Q: What does AM05 give for Sr2TiRuO6 [I4/m] (-1.6% biaxial strain in the (001) plane)?
A: The calculated E<sub>gap</sub> is 0.00 eV.

Q: What does PBE0 give for ordered CoGe<sub>0.5</sub>Si<sub>0.5</sub> [P2<sub>1</sub>] (+1% uniaxial strain along [010]) (remark: doubtful: the step to a band edge, which was taken from another method's bands, may not hold here)?
A: The calculated lowest direct bandgap is 0.776 eV.

Task: estimate the DFT (PBEsol) result for Ga<sub>3</sub>NO<sub>3</sub> [P6<sub>3</sub>/m] (+1% biaxial strain in the (0001) plane).
Answer: lattice constant a 8.324 angstrom, cell parameter along the c axis 3.089 angstrom, density 4.859 g/cm³, mean nearest-neighbour (NN) spacing 1.862 angstrom, smallest first-neighbour distance of gallium 1.838 angstrom and maximum distance from Ga to its first-shell neighbors 1.903 angstrom

Task: estimate the PBE+D3(BJ) result for ordered W<sub>0.5</sub>Mo<sub>0.5</sub>Se<sub>2</sub> [P-6m2] (-1.2% biaxial strain in the (0001) plane).
Answer: minimum optical phonon frequency ω<sub>min</sub> at the Γ point (imaginary modes negative) 29.47 cm-1, mean electronic dielectric constant ε<sub>∞</sub> 13.70 and n<sub>∞</sub> (orientational average) 3.702

Task: estimate the DFT (LDA) result for CrVO<sub>2</sub>S<sub>2</sub> [Cmmm].
Answer: magnetic moment 0.49 μB per atom

As measured, Th2Cu (I4/mcm) has a volume of 26.00 Å³/atom (diffraction).
Q: What does DFT (PBEsol) give for Th<sub>2</sub>Cu [I4/mcm]?
A: The V/N is 24.4 Å3/atom.

Q: What does PET-OMat-S (machine-learned potential) give for L11 NiCu?
A: The V/N is 11.2 Å3/atom.

Task: estimate the MACE-MPA-0 (machine-learned potential) result for PbHg<sub>2</sub>Zn<sub>2</sub>S<sub>5</sub> [Imm2].
Answer: Voigt–Reuss–Hill shear modulus 11.97 GPa, E<sub>VRH</sub> 32.95 GPa, ν<sub>VRH</sub> 0.376, longitudinal wave speed c<sub>L</sub> in a polycrystal 3.184 km s⁻¹, transverse elastic wave velocity in the polycrystal 1.418 km s⁻¹ and Debye temperature from elastic wave velocities 162.7 K

Task: estimate the DFT (PBEsol) result for BeCd3Zn2S6 [P3m1].
Answer: formation energy -0.68 eV/atom

Task: estimate the GW (G0W0@PBE) result for ordered Sn<sub>0.5</sub>Si<sub>0.5</sub>O<sub>2</sub> [Pmn2<sub>1</sub>] (+1% biaxial strain in the (001) plane).
Answer: calculated E<sub>gap</sub> 3.40 eV

Task: estimate the DFT (PBE) result for a sheet of CdZnCl4.
Answer: formation energy -1.16 eV/atom

Q: What does MACE-MPA-0 (machine-learned potential) give for Mn<sub>2</sub>ZrTiO<sub>6</sub> [R3] (+1.2% biaxial strain in the (0001) plane) (remark: not the ground state)?
A: The E<sub>strain</sub> is 3.392 meV per atom and the ⟨σ<sub>∥</sub>⟩ (tension positive) is 3.715 GPa.

Task: estimate the DFT (PBE) result for Ba2BiNbO6 [Fm-3m].
Answer: formation energy -2.44 eV/atom

Q: What does DFT (LDA) give for IrCo<sub>3</sub>Si<sub>4</sub> [R3]?
A: The V/N is 11.1 Å3/atom.

Q: What does MACE-MPA-0 (machine-learned potential) give for ZrSiC<sub>2</sub> [P6<sub>3</sub>mc] (-2.25% uniaxial strain along [0001])?
A: The E<sub>strain</sub> is 4.351 meV per atom and the σ<sub>uniaxial</sub> (tensile > 0) is -4.676 GPa.

Q: What does PET-OMAD-S (machine-learned potential) give for ScBN<sub>2</sub> [Cm] (remark: doubtful: it includes the strain energy of another functional's geometry)?
A: The formation energy is -1.24 eV/atom.

Task: estimate the HSE06+D3(BJ) result for ordered InP<sub>0.5</sub>As<sub>0.5</sub> [R3m].
Answer: calculated E<sub>gap</sub> 0.83 eV

Q: What does DFT (r2SCAN) give for RuHfSr2O6 [P4/mmm]?
A: The V/N is 13.0 Å3/atom.

Task: estimate the HSE06@PBE result for MgZnSi<sub>2</sub>N<sub>4</sub> [Pc].
Answer: calculated E<sub>gap</sub> 5.01 eV

Task: estimate the hybrid DFT (HSE06) result for a sheet of Ga2SeS.
Answer: calculated E<sub>gap</sub> 3.20 eV

Q: What does LDA (VWN) give for Se [Pmma]?
A: The mean density of states in a window of roughly ±0.2 eV centred on E<sub>F</sub> is 0.460 states/eV per atom and the mean Fermi velocity ⟨v<sub>F</sub>⟩ is 10.01 10⁵ m/s.

Task: estimate the DFT (PBE) result for a free-standing 2D crystal of GeBiSbTe4 (uniaxially strained by +0.75% along a shortest lattice vector).
Answer: mean nearest-neighbour (NN) spacing 3.023 angstrom, height difference Δz between the highest and lowest atoms 10.93 angstrom, smallest first-neighbour distance of bismuth 3.058 angstrom, maximum distance from Bi to its first-shell neighbors 3.286 angstrom and lateral strain ε<sub>lat</sub> (in-plane) -0.172 %

Q: What does DFT (PBEsol) give for RhPtAl2 [C2/m]?
A: The V/N is 14.2 Å3/atom.

Task: estimate the HSE06@PBE result for ordered Ge<sub>0.5</sub>Si<sub>0.5</sub>O<sub>2</sub> [Pmn2<sub>1</sub>] (+1.5% shear strain between [001] and [100]).
Answer: calculated E<sub>gap</sub> 4.87 eV

Q: What does hybrid DFT (HSE06) give for ordered CdSe<sub>0.5</sub>Te<sub>0.5</sub> [P-4m2]?
A: The calculated E<sub>gap</sub> is 1.12 eV.

Task: estimate the DFT (PBEsol) result for IrPt<sub>2</sub>NiSi<sub>4</sub> [Pm] (+3% biaxial strain in the (100) plane, other dimensions held).
Answer: mean density of states in a window of roughly ±0.2 eV centred on E<sub>F</sub> 0.291 states/eV per atom, E<sub>strain</sub> 32.76 meV per atom and ⟨σ<sub>∥</sub>⟩ (tension positive) 11.56 GPa

Q: What does DFT (r2SCAN) give for Ni<sub>3</sub>Cu<sub>3</sub>Si<sub>2</sub> [Pmm2]?
A: The density is 8.001 g/cm³, the mean nearest-neighbour (NN) spacing is 2.454 angstrom, the lattice constant a is 4.019 angstrom, the cell parameter along the b axis is 5.040 angstrom, the cell parameter along the c axis is 4.333 angstrom and the Si-site bond length averaged over the 12 nearest neighbours is 2.490 angstrom.

Task: estimate the GLLB-SC result for GeSi<sub>2</sub>C<sub>3</sub> [P6<sub>3</sub>mc].
Answer: electron band mass 0.47 m_0

Q: What does hybrid DFT (HSE06) give for HfZr<sub>2</sub>TiO<sub>8</sub> [I-42m]?
A: The calculated E<sub>gap</sub> is 5.18 eV.

Q: What does DFT (r2SCAN) give for a sheet of NiSe (+1% biaxial strain in its plane)?
A: The work function φ is 4.76 eV.

Q: What does DFT (PBEsol) give for CoIrRu<sub>2</sub>CuAl<sub>5</sub> [Pm]?
A: The formation energy is -0.66 eV/atom.

Q: What does MACE-MPA-0 (machine-learned potential) give for Au3In3N2Sb2 [P4mm] (at 0.5 GPa)?
A: The V/N is 21.0 Å3/atom.